First-principles data

- Cd2Mg2SeTe3 (space group Pmm2): TPSSh calculated band gap 2.04 eV
- Ag3Co3SeS5 (space group Cm): PBEsol shear modulus (Hill average) 31.04 GPa, Young's modulus (Hill average) 84.69 GPa, highest zone-centre vibration of the computed cell 410.9 cm⁻¹, Poisson's ratio (Hill average) 0.364, longitudinal speed of sound in a polycrystal 4.913 km/s, transverse speed of sound in a polycrystal 2.269 km/s
- CsNaTe (space group P-6m2): WC mean electron mass 0.23 electron masses
- Ga4P3N (space group Pm-3m): r²SCAN+SOC (remark: doubtful: the cell and its end members may not have kept one structure) energy of mixing from GaN and GaP in the Fm-3m structure 279.1 meV/atom
- MgH4O2Cl2 (space group C2/m): r2SCAN density 1.921 g/cm³, mean distance to the nearest neighbour 1.369 Å, lattice constant b 8.532 Å, lattice constant c 3.658 Å, β of the conventional cell 99.80 °, mean distance from the Cl site to its 2 nearest neighbours 2.231 Å [experimental value: a = 7.389, b = 8.55, c = 3.649 Å (powder, on the paper's own axes)]
- Ti2Ag (space group I4/mmm): PBEsol lowest optical phonon at the zone centre (negative if imaginary) 130.7 cm⁻¹
- LaZnGe (space group Imma): HISS density of states within about 0.2 eV of the Fermi level 0.449 states/eV per atom
- Mo2Zn2C (space group P63/mmc): PBEsol volume 14.2 Å³ per atom
- FeS (space group P4/nmm), -2% uniaxial strain along [100]: rVV10 density of states within about 0.2 eV of the Fermi level 0.557 states/eV per atom, mean Fermi velocity 2.996 10⁵ m/s, energy relative to the unstrained cell 1.830 meV/atom, uniaxial stress, positive in tension -1.794 GPa
- TaW2Mo (space group Immm): PBEsol energy of formation -0.12 eV per atom
- RhNi2Sn (space group P4/mmm): r2SCAN energy of formation -0.19 eV per atom
- NiSnF6 (space group R-3), at a pressure of 10 GPa: LDA+U net moment 0.25 μB per atom